Computed values

## Al2ZnRh3FeTi (Pmm2, orthorhombic)
r²SCAN results
computed energy band gap: 0.00 eV

## V2MnS3 (R-3c, rhombohedral)
HSE results
computed energy band gap: 2.90 eV

## CoNaH4 (Imma, orthorhombic)
HSE results
computed energy band gap: 0.90 eV

## cotunnite hafnium oxide (Pnma, orthorhombic)
HSE results
computed energy band gap: 4.98 eV
experimental value: HfO2 (phase not stated): band gap 5.55 eV

## KCs5AsI3 (Pmc2_1, orthorhombic), spin-paired calculation
r²SCAN results
computed energy band gap: 0.26 eV

## IrScS3 (P-1, triclinic)
r²SCAN+rVV10 results
computed energy band gap: 0.44 eV

## BaC2 (barium carbide) (Cmcm, orthorhombic)
DD-r²SCANH with spin-orbit coupling results
computed energy band gap: 3.96 eV

## Y2NbS5 (P1)
r²SCAN+rVV10 results
computed energy band gap: 0.14 eV

## ZnGe2(NH3)2(CH3)2SeS3 (P1), start: r²SCAN
GW (G0W0@r²SCAN) results
computed energy band gap: 4.93 eV

## RuBiSiO5 (C2/c, monoclinic)
HSE results
computed energy band gap: 2.20 eV

## Bi2MnTe4 (manganese bismuth telluride) (R-3m, rhombohedral)
HSE results
computed energy band gap: 1.13 eV
experimental value: band gap 0.17 eV (single crystal, 30 K, infrared interband onset)

## FeB-type PtY
r²SCAN results
computed energy band gap: 0.00 eV

## Hg2XeF6 (Cmce)
HSE results
computed energy band gap: 2.42 eV

## NaSrSb (Pnma)
HSE results
computed energy band gap: 1.74 eV

## AgSi3As5 (C2221)
r²SCAN+rVV10 results
computed energy band gap: 0.15 eV

## HfMnO3 (R-3, rhombohedral)
HSE results
computed energy band gap: 4.76 eV

## TaCd2N3 (Cmc2_1, orthorhombic)
B3LYP results
computed energy band gap: 2.58 eV

## Zr2Sr2N2S3 (C2/m, monoclinic)
HSE results
computed energy band gap: 2.79 eV

## InIrO (P21/c)
r²SCAN results
computed energy band gap: 0.00 eV

## FeP3N6 (C2)
r²SCAN+rVV10 results
computed energy band gap: 0.99 eV

## Co2Pa (I4_1/amd, tetragonal)
r²SCAN results
computed energy band gap: 0.00 eV

## Y3Si5 (P2_1/c, monoclinic), spin-paired calculation
r²SCAN results
computed energy band gap: 0.00 eV

## Mg5B2 (C2/c)
r²SCAN results
computed energy band gap: 0.00 eV

## Ta4Ba2Se3S5 (Pmc2_1, orthorhombic)
HSE06 with spin-orbit coupling results
computed energy band gap: 0.93 eV